MnVO3-II: theory against experiment

### Curie-Weiss temperature
| source | value | notes |
|---|---|---|
| r2SCAN+U | -78 K | calculated |
| measured | -154 K | for Mn, fitted between 120 and 200 K, from the magnetic susceptibility, on a polycrystal |